DFT results

compound & symmetry & system & theory & remark & highest optical phonon frequency at Γ [cm-1] & lab value \\
\hline
mercury sulfide (HgS) & P3_221 & - & PET-OMat-S (machine-learned potential) & without LO-TO splitting & 335 & highest zone-centre phonon = 342 cm⁻¹ (Raman and infrared spectroscopy) \\
Cu2HN & R3m & - & PET-MAD-S 1.6 (machine-learned potential) & without LO-TO splitting & 2979 & - \\
tin monoxide (SnO) & - & 2D form & PBEsol & without LO-TO splitting & 523 & - \\
hcp platinum & P6_3/mmc & - & PBE & without LO-TO splitting & 172 & - \\
lithium thiophosphate (Li3PS4) & I-42m & under uniaxial strain of -2% in the [110] direction & PBEsol & without LO-TO splitting & 533 & - \\
W2TeO9 & P-3m1 & - & MACE-MPA-0 (machine-learned potential) & without LO-TO splitting & 960 & - \\
rock-salt YSb & Fm-3m & on the lattice of YBi & LDA & without LO-TO splitting & 155 & - \\
alpha-quartz silica & P3_121 & +2% (0001) biaxial strain & PET-OMat-S+D3(BJ) (machine-learned potential) & without LO-TO splitting & 1129 & unstrained SiO2 (P3221): highest zone-centre phonon = 1157 cm⁻¹ (1.5 K, infrared reflectivity fit) \\
PbZrSr2O6 & P4/mmm & in the unit cell of Ba2ZrPbO6 & PBE & without LO-TO splitting & 700 & - \\
TiAl3-type Ga3Nb & - & - & PET-OMAD-S (machine-learned potential) & without LO-TO splitting & 236 & - \\
Ni4Pt4Ge3Si5 & Pm & - & MACE-MPA-0 (machine-learned potential) & without LO-TO splitting & 412 & - \\
TiZrSn2O6 & P4mm & - & PBE & without LO-TO splitting & 839 & - \\